Ag2PSe3 (P212121), I on Se's site, site 4a at 0.21 0.88 0.74
functional: DD-RSH-CAM
(0/1+) defect level above the top of the valence band: 1.00 eV
(0/1+) defect level below the bottom of the conduction band: 1.17 eV
(1−/0) defect level above the top of the valence band: 1.17 eV
(1−/0) defect level below the bottom of the conduction band: 1.00 eV

barite-type SrSO₄, O vacancy (V(O)), 8d (0.08, 0.02, 0.81), at the defect's most favourable chemical potentials
functional: r2SCAN with HSE06 band edges
formation energy in the +2 charge state with the Fermi level at the valence band maximum: -3.69 eV
formation energy in the 0 charge state with the Fermi level at the valence band maximum: 0.86 eV

AuScGe (0001) surface (#186), Au-terminated, with Ge beneath and, on the other side, Sc-terminated, with Ge beneath
functional: r2SCAN
average surface energy of the two slab faces: 1.39 J/m^2
tensile surface stress averaged over both faces and all in-plane directions: 0.2 N/m

3C-SiC (#216), defect pair of B on the C site and H at an interstitial site (B(C)–Hᵢ)
functional: r2SCAN
pairing energy (B(C) (q = 0) + Hᵢ (q = +1) ⇌ (B(C)-Hᵢ) (q = +1), positive if bound): 1.18 eV
pairing energy (B(C) (q = -1) + Hᵢ (q = +1) ⇌ (B(C)-Hᵢ) (q = 0), positive if bound): 1.71 eV

Rb4ThMo4O16 (C2/c), Ba on Rb's site, site 8f at 0.23 0.25 0.65
functional: r2SCAN with HSE06 band edges
remark: further charges may be stable
(0/1+) defect level above the top of the valence band: 3.82 eV
(0/1+) defect level below the bottom of the conduction band: 1.33 eV

open-framework Si (Si24) (#63), substitutional As (As(Si)), 8f site at (0, 0.24, 0.05)
functional: HSE06
(0/1+) defect level above the top of the valence band: 1.00 eV
(0/1+) defect level below the bottom of the conduction band: 0.03 eV
experiment: Si (Fd-3m): defect level below the conduction band 53.7 meV, or 0.0537 eV (single crystal, for As, donor), defect level below the conduction band 53 meV (for As, shallow donor)

MnP-type NiSi, Ca at infinite dilution
functional: r2SCAN
remark: it replaces Si; with a chemical potential of -0.31 eV for the replaced atom
ΔH_sol (elemental solute reference): 1.30 eV

MgBaGe (#129), Ba_Mg–Mg_Ba double antisite, charge: 0
functional: r2SCAN
site-exchange energy for two neighboring atoms: 2.97 eV

AgBaP₃O₉ (#19), C on the O site (C(O)), Wyckoff position 4a (0.08, 0.4, 0.77)
functional: r2SCAN with HSE06 band edges
remark: further charges may be stable
0–0 transition energy for hole capture starting from charge state -2: 3.45 eV
relaxation energy for hole capture in charge state -2: 1.06 eV
⟨ħω⟩ (h⁺ capture, initial q = -2): 87 meV
classical NMP hole-capture barrier (initial charge state -2): 1.35 eV
PL band maximum ħω_max for radiative capture of a VBM hole in charge state -2: 2.39 eV
emission FWHM at room temperature for hole capture in charge state -2: 0.74 eV

SrSnO3 (Imma), (011) surface, ending in Sr over 2 O, from the bulk band edges
functional: r2SCAN
E_vac − E_VBM: 5.14 eV
experiment: SrSnO3 (Pnma): ionisation energy 8.024 eV (film, 11 nm, in situ UPS)

Mn₂EuO₈ (#164)
functional: r2SCAN+rVV10
local magnetic moment on Eu: 6.21 Bohr magnetons
local magnetic moment on Mn: 0.30 Bohr magnetons

β-Ga₂O₃, Fe at an interstitial site (Feᵢ)
functional: r2SCAN with HSE06 band edges
remark: further charges may be stable
number of singly occupied orbitals in the +4 charge state: 2
number of singly occupied orbitals in the +3 charge state: 5
number of singly occupied orbitals in the +2 charge state: 4
number of singly occupied orbitals in the +1 charge state: 3

ordered ZnGe₀.₅Si₀.₅P₂ (#82), neutral Si vacancy (V(Si)), Si-rich growth conditions
functional: r2SCAN
remark: ends as P on Si's site beside a vacancy of P
change in net magnetic moment: 0.0 Bohr magnetons

Ga₂MgSiN₄ (#121), vanadium on the Mg site, optimal growth conditions for forming the defect
functional: r2SCAN with HSE06 band edges
formation energy in the +3 charge state with the Fermi level at the valence band maximum: -3.14 eV
formation energy in the +2 charge state with the Fermi level at the valence band maximum: -2.78 eV
formation energy in the +1 charge state with the Fermi level at the valence band maximum: -1.33 eV
formation energy in the 0 charge state with the Fermi level at the valence band maximum: 2.02 eV
formation energy in the -1 charge state with the Fermi level at the valence band maximum: 6.44 eV

alpha-TeO₂ (100) surface (#92), Te-terminated, with O beneath, from the bulk band edges
functional: HSE06
electron affinity: 2.31 eV

KBe2B3O7 (C2/c), (001) surface, ending in O over Be
functional: r2SCAN
occupied surface-state energy relative to the VBM: 0.24 eV
isotropic surface stress f (tensile positive): 0.2 N/m